Relaxed structures from a DFT study of Bi on Sb's site in Sb2Se3 (Pnma)

They can include metastable forms and reference structures, such as a clean host or a free molecule. Learned potentials proposed many of the starting structures, and made any amorphous part.

A periodic cell (BiSb23Se36, charge -1, net moment 1 μB), relaxed in DD-RSH-CAM:
60
Lattice="0 0 -11.609 0 -11.9659 0 -12.0115 0 0" pbc="T T T"
Sb -4.262 -8.947 -11.196
Sb -4.267 -4.966 -11.193
Sb -4.258 -0.984 -11.194
Se -10.488 -8.941 -11.02
Se -10.478 -5.017 -11.006
Se -10.483 -1.089 -11.018
Se -6.635 -8.973 -10.107
Se -6.635 -4.987 -10.104
Se -6.635 -0.999 -10.114
Sb -11.674 -6.997 -9.659
Sb -11.671 -3.026 -9.665
Bi -11.825 -10.999 -9.635
Se -3.481 -10.957 -9.392
Se -3.474 -6.968 -9.395
Se -3.476 -2.98 -9.392
Se -9.539 -6.995 -8.051
Se -9.536 -3.019 -8.051
Se -9.523 -10.992 -8.038
Sb -5.62 -10.935 -7.782
Sb -5.614 -6.947 -7.81
Sb -5.613 -2.955 -7.806
Se -0.633 -8.979 -7.294
Se -0.646 -4.981 -7.268
Se -0.632 -0.994 -7.291
Se -4.468 -8.936 -6.438
Se -4.474 -4.949 -6.44
Se -4.468 -0.963 -6.433
Sb -10.268 -9.018 -6.27
Sb -10.266 -1.012 -6.269
Sb -10.288 -5.012 -6.249
Sb -1.727 -10.941 -5.338
Sb -1.738 -6.948 -5.34
Sb -1.735 -2.978 -5.342
Se -7.517 -11.005 -5.169
Se -7.536 -7.02 -5.172
Se -7.535 -3.026 -5.172
Se -11.368 -10.97 -4.314
Se -11.385 -6.984 -4.31
Se -11.384 -2.99 -4.303
Sb -6.38 -9.005 -3.801
Sb -6.401 -5.024 -3.807
Sb -6.385 -1.038 -3.801
Se -2.481 -4.962 -3.556
Se -2.478 -8.953 -3.549
Se -2.478 -0.976 -3.549
Se -8.523 -8.988 -2.216
Se -8.532 -4.999 -2.218
Se -8.527 -1.008 -2.214
Sb -0.313 -8.927 -1.968
Sb -0.318 -4.957 -1.978
Sb -0.321 -0.991 -1.974
Se -5.379 -10.97 -1.495
Se -5.372 -6.981 -1.497
Se -5.368 -2.99 -1.498
Se -1.532 -10.936 -0.634
Se -1.535 -6.943 -0.632
Se -1.532 -2.968 -0.627
Sb -7.747 -10.993 -0.411
Sb -7.752 -7.011 -0.415
Sb -7.748 -3.009 -0.416

A periodic cell (BiSb23Se36, charge -2), relaxed in DD-RSH-CAM:
60
Lattice="0 0 -11.609 0 -11.9659 0 -12.0115 0 0" pbc="T T T"
Sb -4.248 -8.933 -11.211
Sb -4.26 -4.957 -11.206
Sb -4.238 -0.975 -11.207
Se -10.498 -8.939 -11.043
Se -10.489 -5.014 -11.018
Se -10.489 -1.085 -11.037
Se -6.643 -8.969 -10.1
Se -6.641 -4.985 -10.1
Se -6.642 -1.001 -10.109
Bi -11.896 -11.003 -9.654
Sb -11.718 -7.008 -9.682
Sb -11.713 -3.014 -9.693
Se -3.478 -10.95 -9.399
Se -3.469 -6.963 -9.404
Se -3.476 -2.977 -9.4
Se -9.546 -10.998 -8.064
Se -9.553 -7.011 -8.077
Se -9.548 -3.018 -8.075
Sb -5.63 -10.931 -7.791
Sb -5.623 -6.941 -7.823
Sb -5.623 -2.948 -7.816
Se -0.646 -8.981 -7.295
Se -0.652 -4.983 -7.282
Se -0.64 -0.993 -7.292
Se -4.476 -8.932 -6.442
Se -4.483 -4.945 -6.444
Se -4.473 -0.959 -6.437
Sb -10.273 -9.025 -6.295
Sb -10.292 -5.015 -6.279
Sb -10.266 -1.015 -6.295
Sb -1.72 -10.933 -5.31
Sb -1.736 -6.949 -5.317
Sb -1.731 -2.973 -5.319
Se -7.508 -11.009 -5.165
Se -7.531 -7.025 -5.165
Se -7.53 -3.028 -5.166
Se -11.359 -10.97 -4.299
Se -11.377 -6.979 -4.31
Se -11.373 -2.993 -4.303
Sb -6.367 -9.008 -3.789
Sb -6.398 -5.029 -3.795
Sb -6.375 -1.043 -3.788
Se -2.47 -8.942 -3.526
Se -2.459 -4.954 -3.532
Se -2.463 -0.977 -3.527
Se -8.523 -8.994 -2.207
Se -8.535 -5.003 -2.209
Se -8.528 -1.01 -2.203
Sb -0.263 -4.957 -1.958
Sb -0.279 -1.002 -1.951
Sb -0.266 -8.918 -1.949
Se -5.369 -10.971 -1.497
Se -5.364 -6.987 -1.501
Se -5.356 -2.985 -1.5
Se -1.525 -10.939 -0.628
Se -1.526 -6.946 -0.618
Se -1.526 -2.972 -0.602
Sb -7.75 -11.002 -0.393
Sb -7.767 -7.027 -0.401
Sb -7.76 -3.012 -0.4
